Computed values

Crystal & Symmetry & Case & Theory & Result & lab value \\
\hline
triclinic Y₂IClO₆ & P1, #1 & element: I & a learned potential, harmonic, on a structure that the potential relaxed and DFT didn't & MLIP-predicted lowest ω_opt(Γ) (< 0 if imaginary) 105 cm^-1; ω_max(Γ) (MLIP, no LO-TO splitting) 797 cm^-1; minimum phonon frequency over cell-doubling q-points with a machine-learned interatomic potential (negative values denote imaginary frequencies) -8 cm^-1; highest phonon frequency from a machine-learned interatomic potential 850 cm^-1 & - \\
Ba(SCN)2 & C2/c & - & r2SCAN, of the electrons alone, at long wavelengths & n 1.785; birefringence 0.439 & - \\
rhombohedral Ga₃O₇P & R3m, #160 & - & r²SCAN & cell volume per atom 11.1 A^3/atom & volume = 10.98 Å³/atom (293 K, diffraction) \\
trigonal Bi₄Pt₃Te₂ & P31m, #157 & - & optB86b-vdW & formation enthalpy -0.27 eV per atom & - \\
cubic OsCaBaH₆ & F-43m, #216 & - & HSE & calculated E_g^dir 3.63 eV & - \\
cubic Cs₂GeF₆ & Fm-3m, #225 & - & DD-r2SCANH with spin-orbit coupling & calculated bandgap energy 12.73 eV & - \\
tetragonal Mg₂BaAs₂ & I4/mmm, #139 & - & r²SCAN & calculated bandgap energy 0.96 eV & - \\
trigonal Tl₂Ca₂N & P-3m1, #164 & - & r2SCAN+rVV10 & cell volume per atom 23.2 A^3/atom & - \\
hexagonal PtBaAs & P6₃/mmc, #194 & - & r2SCAN+rVV10 & cell volume per atom 25.6 A^3/atom & - \\
GdCo2B6 & Immm & - & a learned potential, Reuss's bound at 300 K, on a structure that the potential relaxed and DFT didn't & Reuss-averaged bulk modulus B_R at room temperature (ML potential) 219.3 GPa & - \\
tetragonal Rh₂YbP₂ & I4/mmm, #139 & - & r²SCAN & magnetization M 0.00 μ_B/atom & - \\
tetragonal TiNd₂O₂N₂ & P4/nmm, #129 & spin polarisation off & r²SCAN & formation enthalpy -2.51 eV per atom & - \\
monoclinic ZrMnAg₂S₄ & Pm, #6 & - & r2SCAN+rVV10 & maximum on-site magnetic moment 4.20 μ_B; saturation magnetization 0.00 T; energy gain of the FM state over the most stable alternative spin configuration -25 meV per magnetic atom & - \\
tetragonal NbLaO₄ & I4₁/amd, #141 & - & r²SCAN & highest zone-centre vibrational wavenumber excluding the longitudinal-optical (LO) shift 876 cm^-1; wavenumber of the most intense Raman band in the 700–1400 cm⁻¹ region 876 cm^-1; Raman efficiency of the most intense line between 700 and 1400 cm⁻¹ 186.9 10⁻⁹ per cm and steradian; combined scattering efficiency of all Raman peaks from 700 to 1400 cm⁻¹ (longitudinal optical phonons omitted) 315.0 10⁻⁹ per cm and steradian; integrated intensity of the strongest Raman peak between 700 and 1400 cm⁻¹ relative to the whole spectrum 23 % & NbLaO4 (C2/c): highest zone-centre phonon = 803 cm⁻¹ (at room temperature, by Raman spectroscopy, on a polycrystal) \\
cubic InRh₂Dy & Fm-3m, #225 & - & a learned potential, Reuss's bound at 300 K, on a structure that the potential relaxed and DFT didn't & Reuss-averaged bulk modulus B_R at room temperature (ML potential) 141.1 GPa & - \\
monoclinic SeIBr & Cm, #8 & - & r2SCAN+rVV10 & formation enthalpy 0.03 eV per atom & - \\
orthorhombic VBiO₄ & Pmn2₁, #31 & - & GGA-PBEsol & formation enthalpy -1.95 eV per atom & - \\
orthorhombic Zr₃C₂ & Fddd, #70 & - & a learned potential, quasi-harmonic to first order, on a structure that the potential relaxed and DFT didn't & MLIP-predicted CLTE at room temperature, averaged over the three axes 4.8 10⁻⁶/K; mean linear thermal expansion coefficient from 300 to 1000 K predicted by a machine-learning potential 5.7 10⁻⁶/K; mean Grüneisen constant at room temperature using a machine-learned force field 1.15; (∂P/∂T)_V at room temperature from a machine-learned interatomic potential 2.42 MPa/K; linear thermal expansion coefficient along the a axis at room temperature from a machine-learning potential 4.7 10⁻⁶/K; linear thermal expansivity parallel to b at room temperature (machine-learned force field) 4.8 10⁻⁶/K & - \\
AuBr3 & I4/mcm & - & r2SCAN+rVV10 & calculated E_g^dir 0.90 eV & - \\
brannerite-type MgV2O6 & C2/m & - & r2SCAN+rVV10 & frequency of the softest optical mode at the Brillouin-zone center 173 cm^-1; highest phonon frequency at Γ with the non-analytical term correction 1001 cm^-1 & - \\
alpha-GaLiO₂ & - & - & HSE & calculated bandgap energy 5.93 eV & GaLiO2 (orthorhombic, Pna21): band gap = 5.6 eV \\
orthorhombic MoMgB₄ & Cmmm, #65 & - & r²SCAN & formation enthalpy -0.20 eV per atom & - \\
cubic SnHgDy₂ & Fm-3m, #225 & - & r²SCAN & cell volume per atom 25.7 A^3/atom & - \\
elpasolite GaKRb₂F₆ & Fm-3m, #225 & - & HSE & calculated bandgap energy 8.59 eV & - \\
tetragonal KHBr₂ & I4/mcm, #140 & - & r2SCAN+rVV10 & volumetric mass density 3.13 g/cc; E_coh 2.70 eV per atom & - \\
tetragonal IrHf₂H₂ & I4/mmm, #139 & - & r²SCAN & cell volume per atom 12.2 A^3/atom & - \\
monoclinic Ti₄CNF₄ & P2/m, #10 & - & GGA-PBEsol & volumetric mass density 4.12 g/cc; total density of states (TDOS) at E_F 0.25 per eV per atom & - \\
tetragonal PaBiO₄ & P4/nmm, #129 & - & r²SCAN & volumetric mass density 10.05 g/cc; energy above the lowest-energy combination of other phases 39 meV atom⁻¹; E_coh 6.14 eV per atom & - \\
monoclinic OsPTe & P2₁/c, #14 & - & evGW0 from r2SCAN & minimum direct band gap (evGW0) 2.06 eV & - \\
Na5Ca5Au2O4 & R-3m & - & r²SCAN & formation enthalpy -1.67 eV per atom & - \\
rhombohedral InAsF₆ & R-3, #148 & - & HSE & calculated bandgap energy 4.78 eV & - \\
trigonal Al₄As₂O₉ & P-3c1, #165 & - & r²SCAN & calculated bandgap energy 4.65 eV & - \\